Computed values

Task: estimate the rev-vdW-DF2 result for ScB7N8 (Imm2, no. 44).
Answer: volume per atom 9.6 Å3/atom

Task: estimate the SevenNet-l3i5 (machine-learned potential) result for FePd2Pt (Pmmm, no. 47) (+0.8% uniaxial deformation along [010]).
Answer: energy relative to the unstrained structure 0.484 meV atom⁻¹ and uniaxial stress (+ tensile, − compressive) 1.332 GPa

Task: estimate the DFT (LDA) result for AlGaS3 (R32).
Answer: bulk elastic modulus 103 GPa

Q: What does DFT (PBE) give for B2 AlNi (Pm-3m)?
A: The volume per atom is 12.1 Å3/atom.
Experimentally, AlNi (Pm-3m) has a volume of 11.96 Å³/atom (diffraction).

Task: estimate the SevenNet-l3i5 (machine-learned potential) result for RuCoNi (I4mm, no. 107).
Answer: shear modulus (VRH average) 91.45 GPa, modulus of elasticity (Hill average) 243.5 GPa, elastic tensor component C11 381.7 GPa, elastic tensor component C12 111.7 GPa, elastic tensor component C13 221.8 GPa and elastic tensor component C33 297.1 GPa

Q: What does Stillinger-Weber (force field) give for Cd2HgS3 (P3m1, no. 156) (biaxially strained by -1% in the (0001) plane) (remark: without LO-TO splitting)?
A: The top zone-centre optical mode is 381 cm^-1.

Q: What does r2SCAN+D3(BJ) give for SnCdO2 (P4mm, no. 99)?
A: The ΔEf is -1.15 eV per atom.

Q: What does DFT (LDA) give for ZrWO5 (Pm, no. 6)?
A: The direction-averaged hole mass mh (harmonic mean) is 1.921 mₑ.

Task: estimate the DFT (r2SCAN) result for BaSe3 (P-421m, no. 113).
Answer: cell length a 7.354 Å, c 4.281 Å, mass per unit volume 5.368 g/cm3, mean nearest-neighbour distance 2.630 Å, shortest Ba–X distance (X in the first shell) 3.377 Å and maximum first-shell bond length around barium 4.281 Å
In experiments on it, a = 7.28, c = 4.25 Å (powder, Guinier X-ray diffraction) and the density is 5.52 g/cm³ (BaS3 type, X-ray powder diffraction).

Task: estimate the DFT (PBE) result for ordered TiCl1.5I1.5 (Amm2, no. 38) (remark: doubtful).
Answer: density of states within about 0.2 eV of the Fermi energy 0.541 states/eV per atom and degree of spin polarisation around EF 43.51 %

Q: What does PBE+D4 give for a free-standing 2D crystal of ordered InTe0.25Se0.5S0.25?
A: The direction-averaged hole mass mh (harmonic mean) is 0.249 mₑ.

Q: What does AM05 give for PdAl (R-3m, no. 166)?
A: The density of states within about 0.2 eV of the Fermi energy is 0.274 states/eV per atom and the Fermi-surface average of vF is 9.684 10⁵ m/s.

Task: estimate the SevenNet-l3i5 (machine-learned potential) result for SrCuPbO4 (I4mm, no. 107).
Answer: ΔEf -1.27 eV per atom

Q: What does rev-vdW-DF2 give for NbNi4Sn (F-43m, no. 216)?
A: The calculated bandgap energy is 0.00 eV.

Task: estimate the MACE-MPA-0 (machine-learned potential) result for cubic CsHgCl3 (Pm-3m, no. 221) (-1.5% uniaxial deformation along [110]) (remark: without LO-TO splitting).
Answer: top zone-centre optical mode 196 cm^-1

Q: What does MACE-MPA-0 (machine-learned potential) give for RhPtCd4 (I4/mmm, no. 139)?
A: The bulk elastic modulus is 73 GPa.

Q: What does DFT (PBEsol) give for MgCaO2 (Pmn21, no. 31)?
A: The ΔEf is -2.76 eV per atom.

Task: estimate the DFT (PBE) result for YAg3Si2 (P6/mmm, no. 191).
Answer: volume per atom 19.0 Å3/atom

Q: What does DFT (PBE) give for CaSe2 (I4/mmm, no. 139) (remark: doubtful: the gap is so narrow that the bands may be inverted)?
A: The direction-averaged hole mass mh (harmonic mean) is 0.625 mₑ.

Q: What does DFT (r2SCAN) give for ordered Ta0.5Nb0.5C (P-6m2, no. 187) (+2.25% biaxial strain parallel to (10-10), zero out-of-plane strain) (remark: doubtful: it includes the strain energy of another functional's geometry)?
A: The energy relative to the unstrained structure is 8.212 meV atom⁻¹.

Q: What does AM05 give for CdZn5O6 (Cm, no. 8) (biaxially strained by +1.6% in the (100) plane)?
A: The volume per atom is 12.7 Å3/atom.

Task: estimate the PBE0@PBE result for zinc blende GaSb (F-43m, no. 216) (pressurized to 3 GPa).
Answer: calculated minimum direct band gap 1.816 eV
Experiment gives GaSb (zincblende, F-43m) at ambient pressure a band gap of 0.67 eV (300 K).

Q: What does PET-OMAD-S (machine-learned potential) give for ordered Mg0.6Zn0.4O (C2/m, no. 12) (biaxially strained by +1.6% in the (001) plane)?
A: The energy relative to the unstrained structure is 4.375 meV atom⁻¹ and the mean biaxial stress (tension positive) is 4.452 GPa.

Task: estimate the DFT (r2SCAN) result for MnB2 (P6/mmm) (-2.4% biaxial strain in the (11-20) plane) (remark: not the ground state; doubtful).
Answer: volume per atom 7.6 Å3/atom
Experimentally, unstrained MnB2 (P6/mmm) has a volume of 7.92 Å³/atom (diffraction).